Computed values

MnFeCo2Ni4 (Pmm2) / LDA / net spin moment 1.30 Bohr magnetons per atom
ilmenite-type MgO₃Ti, 2.5 GPa / PBE / average volume per atom 10.5 Å³/atom [experiment: MgO3Ti (R-3) at ambient pressure: volume = 10.25 Å³/atom (diffraction)]
C₃NV₄ (Pm-3m) / PBE (remark: doubtful: it includes the strain energy of another functional's geometry) / formation enthalpy -0.64 eV per atom
reidite (O₄SiZr) / HSE06@PBE / calculated Eg 6.29 eV [experiment: O4SiZr (I41/amd): band gap = 7.1 eV (estimate from synchrotron-excited luminescence spectra)]
FeMn₂Ni₁₂Pd (Pmmm) / LDA / net spin moment 0.97 Bohr magnetons per atom
ordered HgSe₀.₇₅S₀.₂₅ (P-43m) / PBEsol / calculated Eg 0.00 eV
CO2 (P6422) / PBEsol / average volume per atom 8.1 Å³/atom [experiment: CO2 (Pa-3): volume = 14.82 Å³/atom (150 K, diffraction)]
Ir₄TaTi (F-43m) / WC (remark: doubtful: it includes the strain energy of another functional's geometry) / formation enthalpy -0.27 eV per atom
HfSe₂Te₂V, ultrathin sheet, +2% uniaxial strain along the shortest lattice vector, other dimensions fixed / PBE / electronic density of states near the Fermi level (within about 0.2 eV) 0.563 states/eV per atom / spin polarization around the Fermi energy 73.97 % / largest atomic spin magnetic moment 1.444 μ_B / energy relative to the unstrained structure 2.508 meV/atom / uniaxial stress (tension positive) 0.953 N/m
2H-WSe2 (P63/mmc), +3% biaxial strain in the (0001) plane, other dimensions held / HSE06 / calculated Eg 1.31 eV [experiment: unstrained WSe2 (P63/mmc): band gap = 1.2 eV (indirect)]
CaMn4O8 (R-3m), +1% biaxial strain in the (0001) plane / SevenNet-0 (machine-learned potential) / average volume per atom 13.6 Å³/atom
ScSe₂Te₂V (P-6m2), ε_biax = +2% in the (0001) plane, all other strains zero / PBE+D3(BJ) / mean NN distance 2.721 Å / minimum first-shell distance around Sc 2.901 Å / d_max from Sc to its first coordination shell 2.901 Å
NTa (P6₃/mmc), lattice parameters set to MoN values / PET-OMAD-S (machine-learned potential) (remark: without LO-TO splitting) / highest Γ-point phonon frequency 687 1/cm
CsCl-type CaTl (Pm-3m), +3.38% shear strain between [001] and [110] / PBE / electronic density of states near the Fermi level (within about 0.2 eV) 0.520 states/eV per atom / average vF 8.921 10⁵ m/s / energy relative to the unstrained structure 3.100 meV/atom / shearing stress 0.967 GPa
Cu₂NiSn (Amm2), +2% biaxial strain parallel to (001) / SevenNet-0 (machine-learned potential) / average volume per atom 14.0 Å³/atom [experiment: unstrained Cu2NiSn (Fm-3m): volume = 13.26 Å³/atom (diffraction)]
KNaAl2Te4 (I422) / vdW-DF-cx (remark: doubtful) / hole effective mass (harmonic mean over directions) 0.539 m₀
Cs₄F₁₂MnPd₃ (R-3m) / PBE+U / largest atomic spin magnetic moment 4.530 μ_B
ordered Ta₀.₅Nb₀.₅C (P-6m2) / MACE-MPA-0 (machine-learned potential) / lowest zone-centre optic mode frequency (negative when imaginary) 135.5 1/cm
BaPbTi2O6 (I4mm) / PBEsol (remark: doubtful) / CBM effective mass 0.67 m₀
orthorhombic N₂SiZn (Pna2₁), +0.75% uniaxial deformation along [100] / HSE06@PBE / calculated Eg 4.90 eV
alpha-TiNBr (Pmmn), +1.5% biaxial strain in the (001) plane / PET-OMAD-S+D3(BJ) (machine-learned potential) / average volume per atom 17.3 Å³/atom [experiment: unstrained TiNBr (Pmmn): volume = 18.26 Å³/atom (diffraction)]
beta-AgLi (Pm-3m), uniaxial [110] strain of +2%, laterally clamped / vdW-DF-C09 / electronic density of states near the Fermi level (within about 0.2 eV) 0.289 states/eV per atom / energy relative to the unstrained structure 2.006 meV/atom / longitudinal stress in uniaxial tension (+) or compression (−) 1.981 GPa
Mo₂S₅Se₃W₂, ultrathin sheet, +1.2% in-plane uniaxial strain perpendicular to the shortest lattice vector / PBEsol (remark: doubtful) / IP 5.35 eV
CaSe₂ (I4/mmm) / HSE06@PBE / calculated Eg 0.90 eV